First-principles data

At the PBE level, a two-dimensional (2D) nanosheet of W₄Te₃Se₅ shows a theoretical band gap of 1.45 eV.
According to PBEsol, Zr substituting for Hf in C15 HfNi₂ (1 of 8 replaced) has a density of states within about 0.4 eV of the Fermi level of 0.782 states/eV per atom.
According to PBE, the (010) surface of AgAlSSe in Cc (4.1 Å film) has an electron affinity of 3.55 eV.
According to PET-OMat-S (machine-learned potential), MgCdZn₃S₅ in R3m, #160 (remark: without LO-TO splitting) has a highest zone-center phonon frequency of 378 cm-1.
At the PBE level, RhIrO₄ in Cmmm, #65 shows a volume of 10.8 Å³/atom.
According to BLYP, the (100) face of C54 titanium digermanide in Fddd, #70 (3.7 Å thin film) (remark: doubtful: it includes the strain energy of another functional's geometry) has a surface energy of 0.84 J/m2.
According to HSEsol, the (100) face of SnSi₂Ge₃ in I-4m2, #119 (H-passivated thin film, t = 8.2 Å) has a theoretical band gap of 1.48 eV.
In the lab, bulk CaCd2P2 (P-3m1) shows a band gap of 1.58 eV (powder, photoluminescence). At the PBE+D3(BJ) level, the (11-20) face of CaCd₂P₂ in P-3m1, #164 (6.5 Å thin film) shows a theoretical band gap of 0.40 eV.
According to PBE, La substituting for Ba in BaCuRuAs₂ in I-4m2, #119 (1 of 5 replaced) (remark: doubtful: the average over energy may be far from the value at the Fermi level itself, and can even change the other way) has a density of states within about 0.4 eV of the Fermi level of 0.785 states/eV per atom.
At the SCAN level, a neutral Mo-on-W antisite in W₂MoSi₆ in C222, #21 (36-atom simulation cell, with respect to the elemental phases) (remark: doubtful: it includes the strain energy of another functional's geometry) shows a formation energy of -0.66 eV.
At the PBE+D3(BJ) level, a two-dimensional (2D) nanosheet of Ga₂TeSe in P-3m1, #164 (N = 2 layers) shows a cleavage energy of 0.31 J/m2.
At the PBE level, Cd₄TeSe₃ in P-43m, #215 shows a density of 5.439 g/cm³, a mean distance to the nearest neighbour of 2.709 Å, a lattice constant a of 6.288 Å, a mean distance from Te to its 4 nearest neighbours of 2.811 Å and a mean distance from Se to its 4 nearest neighbours of 2.694 Å.
In experiments on GaSe (P-6m2), the ionisation energy is 5.4 eV (ultraviolet photoemission in ultrahigh vacuum). According to HSE06@PBE, a sheet of GaSe in P-6m2 (3 layers) has an ionization energy of 5.65 eV.
According to B3LYP, In6P2As3Sb in Cm (remark: doubtful: the gap is so narrow that the bands may be crossed or inverted) has a theoretical band gap of 0.12 eV.
At the PBEsol level, the (001) face of TaW₂ in Fmmm, #69 (6.8 Å thin film) shows a mean distance to the nearest neighbour of 2.738 Å, a distance between the film's outermost nuclei of 4.458 Å and a shortest distance between two atoms of 2.738 Å.
According to PET-OMat-S (machine-learned potential), a neutral H interstitial defect in Al₆N₅P in P3m1, #156 (36-atom simulation cell, with respect to the elemental phases) has a formation energy of 1.06 eV.
According to HSE03, Co₄AlSiO₈ in F-43m, #216 has a largest spin moment on one atom of 2.772 μB.
At the rev-vdW-DF2 level, the (11-20) face of CdZnSe₂ in P3m1, #156 (8.3 Å thin film) (remark: doubtful: it includes the strain energy of another functional's geometry) shows a surface energy of 0.35 J/m2.
At the PET-OMat-S (machine-learned potential) level, HfNb₂CN₂ in Imm2, #44 shows a bulk modulus of 270 GPa.
According to PBEsol, Te₃Se in Im-3m, #229 has a bulk modulus of 63 GPa.
According to SevenNet-l3i5 (machine-learned potential), C substituting for N (site 2 of 6) in GaAl₅N₆ in Cm, #8 (1 of 18 replaced) has a substitution energy of 4.11 eV.
At the optB88-vdW level, a neutral Sn-site vacancy (6-fold site) in Sn₄As₃ in R-3m, #166 (28-atom cell, Sn-rich growth conditions) (remark: doubtful: it includes the strain energy of another functional's geometry) shows a formation energy of 0.90 eV.
According to PET-MAD-S 1.6 (machine-learned potential), In₃NAsSb in Cm, #8 has a shear modulus (Hill average) of 25.83 GPa, a Young's modulus (Hill average) of 68.09 GPa, a highest zone-centre vibration of the computed cell of 471.1 cm⁻¹, a Poisson's ratio (Hill average) of 0.318, a Vickers hardness (empirical estimate) of 3.900 GPa and a longitudinal speed of sound in a polycrystal of 3.986 km/s.
At the PBEsol level, the (100) surface of Hg5S2Se2Te in Imm2 (8.7 Å film) shows a mean distance to the nearest neighbour of 2.567 Å, a distance between the film's outermost nuclei of 7.359 Å and a shortest distance between two atoms of 2.467 Å.
At the HSE06@PBE level, a two-dimensional (2D) nanosheet of WMoSe₄ in Pmma, #51 (N = 4 layers) shows an ionization energy of 5.01 eV.
According to r2SCAN, the (001) face of InVO₃ in Pnma, #62 (10.4 Å thin film) has a work function of 4.15 eV.
According to PBEsol, a neutral Si-site vacancy (site 2 of 3) in Si₄GeSn₃ in P2, #3 (32-atom simulation cell, with respect to the elemental phases) (remark: doubtful: it includes the strain energy of another functional's geometry) has a formation energy of 1.46 eV.
According to PBE, a neutral H interstitial defect in iron in I4/mmm, #139 (32-atom simulation cell, with respect to the elemental phases) has a formation energy of 0.19 eV.
At the MACE-MPA-0 (machine-learned potential) level, YCuCoP₂ in I-4m2, #119 shows a formation energy of -0.80 eV/atom.
According to r2SCAN, a neutral In-site vacancy (site 3 of 4) in In₂AlN₃ in P3m1, #156 (36-atom simulation cell) has a net spin moment of the cell of 2.999 μB.
At the PBEsol level, a neutral Cd-site vacancy in ScCdAlO₄ in R3m, #160 (28-atom simulation cell) shows a net spin moment of the cell of 2 μB and a largest spin moment on one atom of 0.361 μB.
At the PBEsol level, a neutral Se-on-S antisite (next to 3 Cd and 1 Zn) in CdZn₃S₃Se in P3m1, #156 ((0001) biaxial strain ε = +3% (indexed on the ordered crystal's axes), 32 atoms per cell, elemental reference states) shows a formation energy of 0.31 eV.